DFT results

We ran r2SCAN+rVV10 on Cs2I6Ni (space group Fm-3m, cubic) and found that its volume is 39 Å³/atom. We ran DFT (PBE) on ordered Sn0.5Si0.5O2 (space group I41/amd, tetragonal) and found that its volume is 11 Å³/atom. We ran DFT (PBE) on CrGaSe2 (space group R-3m, rhombohedral) and found that its volume is 21 Å³/atom. We ran r2SCAN+U on Fe3VO4(OH)4 (space group Cm) and found that its volume is 9 Å³/atom. When BBeLiN2 (space group Cmme, orthorhombic) is calculated with r2SCAN meta-GGA, the volume is 10 Å³/atom. We ran r2SCAN+D4 on C6O2N4S2 (space group P-1) and found that its volume is 14 Å³/atom. We ran r2SCAN+rVV10 on HgNNi3 (space group Pm-3m, cubic) and found that its volume is 11 Å³/atom. We ran r2SCANh on LuHfNbO6 (space group C2/c) and found that its volume is 12 Å³/atom. We ran r2SCAN+U on La2Mn6O9 (space group R-3, rhombohedral) and found that its volume is 13 Å³/atom. We ran r2SCAN meta-GGA on CaFe3N4 (space group I-42m, tetragonal) and found that its volume is 12 Å³/atom. When BaCuFS (space group Cmcm, orthorhombic) is calculated with r2SCANh, the volume is 23 Å³/atom. When monoclinic Eu2O4Si is calculated with r2SCAN meta-GGA, the volume is 14 Å³/atom. As measured, Eu2O4Si (Pnma) has a volume of 14.10 Å³/atom (diffraction). We ran r2SCAN+rVV10 on RhSbTe (space group P213, cubic) and found that its volume is 22 Å³/atom. We ran r2SCAN+rVV10 on AsMg3Sb (space group C2/m, monoclinic) and found that its volume is 26 Å³/atom. We ran r2SCAN+rVV10 on BeGe2N4Zn (space group I-4, tetragonal) and found that its volume is 10 Å³/atom. We ran PBE+U on LiNiVO4 (space group Imma) and found that its volume is 10 Å³/atom.